Calculated properties

* ordered Zn3Al0.5Ga1.5O6 (Pm, no. 6): WC calculated electronic band gap 0.95 eV
* ordered PbS0.5Se0.5(100) surface (P4/nmm, no. 129), 4.3 Å film: GGA-PBEsol surface formation energy 0.25 J/m²
* FeNiTlS2 (I-4m2), (100) surface, 5.5 Å film: GGA-PBEsol (remark: not the ground state) surface formation energy 0.69 J/m²
* FeCoPdNi (Pmmm, no. 47), Au-on-Ni substitution (Au_{Ni}), 25% Au: optB86b-vdW DOS near E_F (about ±0.4 eV) 0.852 states/eV per atom, spin polarisation near the Fermi level -60.65 %, net μ_spin per cell 21.7 Bohr magnetons, largest single-site spin moment (m_max) 2.887 Bohr magnetons
* ordered W0.5Mo0.5S1.5Se0.5 (Cm, no. 8), two-dimensional crystal, 1 layer: PET-MAD-S 1.6 (machine-learned potential) (remark: doubtful: it includes the strain energy of another functional's geometry) formation energy -0.88 eV/atom
* orthorhombic LaTaO4: GGA-PBEsol length of lattice vector a 3.941 angstrom, lattice parameter b 14.66 angstrom, lattice parameter c 5.602 angstrom, D_calc 7.875 g/cm^3, avg. NN distance r_NN 2.018 angstrom, average bond length from La to its 9 closest atoms 2.605 angstrom [lab value: a = 3.931, b = 14.793, c = 5.618 Å (diffraction, on the paper's own axes)]
* B2 RhAl (Pm-3m), (110) surface, 4.2 Å film: GGA-PBEsol DOS near E_F (about ±0.2 eV) 0.577 states/eV per atom
* AuInSn (P3m1), (11-20) surface, 5.6 Å film: GGA-PBE avg. NN distance r_NN 2.813 angstrom, distance between the top and bottom atomic planes of the slab 3.909 angstrom, shortest interatomic distance 2.802 angstrom
* orthorhombic BaSi2 (Pnma, no. 62), neutral Si-site vacancy (V_{Si}) (site 3 of 3), 24-atom cell, Ba-rich: MACE-MPA-0 (machine-learned potential) defect formation energy 0.27 eV
* In3NAs2 (I-4m2), (100) surface, 4.1 Å film: r²SCAN avg. NN distance r_NN 2.344 angstrom, distance between the top and bottom atomic planes of the slab 3.928 angstrom, shortest interatomic distance 2.065 angstrom
* Ga2LuAlO6 (R3, no. 146): SCAN calculated electronic band gap 3.78 eV
* AuCu3Sn4(010) surface (C2/m, no. 12), 8.5 Å film: GGA-PBE work function Φ 4.44 eV
* RhCo2 (P-3m1): SevenNet-0 (machine-learned potential) (remark: without LO-TO splitting) highest phonon wavenumber at q = 0 (without LO–TO splitting) 311 cm-1
* monoclinic HfO2, Y-on-Hf substitution (Y_{Hf}), 1 in 8: SevenNet-0 (machine-learned potential) substitution energy E_sub 2.43 eV
* Mg3Sn, (0001)-oriented film, about 13 Å thick: GGA-PBE DOS near E_F (about ±0.2 eV) 0.410 states/eV per atom
* CaSO4(110) surface (F-43m, no. 216), 6.0 Å film: GGA-PBEsol electron affinity χ 1.95 eV
* HfPt2Se6 (C2/m, no. 12): GLLB-SC calculated lowest direct band-gap energy E_dir 0.882 eV
* PtGe2(010) surface (Pnnm, no. 58), 6.3 Å film: GGA-PBE avg. NN distance r_NN 2.500 angstrom, distance between the top and bottom atomic planes of the slab 4.665 angstrom, shortest interatomic distance 2.493 angstrom
* ordered Sn0.125Si0.875 (P3m1, no. 156), As-on-Sn substitution (As_{Sn}), 1 in 4: GGA-PBEsol length of lattice vector a 3.903 angstrom, lattice parameter c 12.89 angstrom, average of the 4 shortest interatomic distances from the doping site 2.430 angstrom, volumetric strain based on volume per atom -1.413 %
* NbSiC2 (R3m): GGA-PBEsol density of states at the Fermi level 0.499 states/eV per atom, average Fermi velocity 3.350 10⁵ m/s
* NiO (R-3m, no. 166), Al-on-Ni substitution (Al_{Ni}), 1 in 14: GGA-PBEsol length of lattice vector a 2.921 angstrom, lattice parameter c 7.118 angstrom, average of the 6 shortest interatomic distances from the doping site 1.931 angstrom, volumetric strain based on volume per atom 0.273 %
* TaSi (Fm-3m, no. 225): LDA DOS near E_F (about ±0.4 eV) 0.627 states/eV per atom
* Ni2Au(100) surface (C2/m, no. 12), 19.6 Å film: GGA-PBEsol DOS near E_F (about ±0.2 eV) 1.557 states/eV per atom, spin polarisation near the Fermi level -74.99 %, largest single-site spin moment (m_max) 0.689 Bohr magnetons
* Ba2SrTi3O9 (P4mm, no. 99): SCAN calculated widest gap in the density of states around E_F 2.164 eV, calculated energy separation between the highest filled and lowest empty states 2.164 eV